Computed values

Formula  Space group  Theory  Result  lab value
BeSi2CN2  Cmc21, orthorhombic  HSE06 hybrid DFT  computed direct band gap 3.99 eV; volumetric mass density 3.26 g/cm^3; E_compound − E_competing phases 48 meV atom⁻¹  -
Mg3WO6  R-3  HSE06 hybrid DFT  computed direct band gap 4.99 eV; volumetric mass density 5.38 g/cm^3; E_compound − E_competing phases 25 meV atom⁻¹  -
ordered Li2Te0.75S0.25  I4/mmm, tetragonal  r2SCAN meta-GGA  computed direct band gap 2.93 eV  -
α-Al2O3  -  HSE06 hybrid DFT  computed direct band gap 8.14 eV  band gap 8.8 eV (α (sapphire))
SnWO4  P21/c, monoclinic  HSE06 hybrid DFT  computed direct band gap 3.17 eV  SnWO4 (β, P213): band gap 2.7 eV (approximate)
chromatite (CaCrO4)  -  HSE06 hybrid DFT  computed direct band gap 3.68 eV  -
TiSi2O6  Pbca  HSE06 hybrid DFT  computed direct band gap 5.23 eV  -
Sr6Cr2Ge3MoO18  P-3m1, trigonal  HSE06 hybrid DFT  computed direct band gap 2.37 eV  -
KCaAgSnO4  P21/c, monoclinic  HSE06 hybrid DFT  computed direct band gap 3.04 eV  -
TeO2  I41/a, tetragonal  HSE06 hybrid DFT  computed direct band gap 4.11 eV  TeO2 (alpha-TeO2 (paratellurite), P41212): smallest direct gap 3.79 eV (powder, diffuse reflectance spectroscopy)
ZrGeO3  R-3, rhombohedral  HSE06 hybrid DFT  computed direct band gap 3.70 eV  -
Mg2ScTaO6  R3, rhombohedral  HSE06 hybrid DFT  computed direct band gap 6.24 eV  -
Cs3LiAg2TeS2  P21/m  HSE06+D3  computed direct band gap 2.11 eV; computed energy gap including spin-orbit interaction 2.00 eV; volumetric mass density 5.45 g/cm^3; E_compound − E_competing phases 20 meV atom⁻¹  -
Al2CS  P-3m1, trigonal  HSE06 hybrid DFT  computed direct band gap 4.03 eV  -
Nb3Co3CuInSn2  Imm2, orthorhombic  HSE06 hybrid DFT  computed direct band gap 0.89 eV; computed energy gap including spin-orbit interaction 0.77 eV  -
NaBaAgSiO4  P-421m, tetragonal  HSE06 hybrid DFT  computed direct band gap 3.53 eV; computed energy gap including spin-orbit interaction 3.46 eV  -
GdTa7O19  P-6c2, hexagonal  HSE06 hybrid DFT  computed direct band gap 4.80 eV  -
ordered Sn0.5Si0.5Se2  I-4, tetragonal  HSE06 hybrid DFT  computed direct band gap 2.61 eV; computed energy gap including spin-orbit interaction 2.53 eV  -
Ba22PbHgW8O48  P-1, triclinic  r2SCANh  computed direct band gap 3.57 eV; computed energy gap including spin-orbit interaction 3.49 eV; volumetric mass density 7.26 g/cm^3; E_compound − E_competing phases 41 meV atom⁻¹  -
TiV2O4(OH)2  Pnma, orthorhombic  r2SCAN+U  computed direct band gap 1.36 eV  -
CaPbZnGa2GeO8  Pc, monoclinic  HSE06 hybrid DFT  computed direct band gap 4.88 eV  -
Sc2FeSi  F-43m, cubic  HSE06 hybrid DFT  computed direct band gap 0.57 eV  -
CaSnS2  P21/m, monoclinic  HSE06+D3  computed direct band gap 0.76 eV; computed energy gap including spin-orbit interaction 0.71 eV; volumetric mass density 4.09 g/cm^3; E_compound − E_competing phases 50 meV atom⁻¹  -
R-Nb2O5  C2/m, monoclinic  HSE06 hybrid DFT  computed direct band gap 4.44 eV  Nb2O5 (orthorhombic, Pbam): band gap 3.5 eV